First-principles data

| Crystal | Symmetry | Case | Method | Result | measured |
|---|---|---|---|---|---|
| NaPb3 | Pm-3m | - | PBEsol | atomic volume 28.5 Å³/atom | volume 29.13 Å³/atom (diffraction) |
| η-AuSn4 (001) surface | Ccce | 9.8 Å thick film | optB88-vdW | density of states N(E) averaged over approximately EF ± 0.2 eV 0.494 states/eV per atom | - |
| CdTl4As4Se | R3m | - | MACE-MPA-0+D3(BJ) (machine-learned potential) | bulk modulus 49 GPa | - |
| Co3Cu2 (001) surface | Immm | 6.1 Å thick film | LDA | work function φ 4.64 eV | - |
| In (0001) surface | P63/mmc | 19.0 Å thick film | PBEsol | nearest-neighbor distance averaged over all atoms 3.263 Å; film thickness t from the outermost nuclear positions 15.95 Å; minimum nearest-neighbour distance 3.242 Å | - |
| In3Ga2P3As2 (010) surface | Cm | 6.2 Å thick film | PBE | CBM depth below vacuum 4.55 eV | - |
| PtPdSi2 | P21/m | neutral Pd vacancy, 32-atom cell | SCAN | density of states N(E) averaged over approximately EF ± 0.4 eV 0.244 states/eV per atom | - |
| Ga5AlPAs5 | Pm | Ga-site Zn (Zn_Ga) (site 1 of 5), substituted fraction x = 1/10 | PBE | unit-cell edge length a 6.963 Å; lattice parameter b 4.022 Å; lattice constant c 9.917 Å; mean dopant-site bond length (CN = 4) 2.453 Å; change in average atomic volume -0.307 % | - |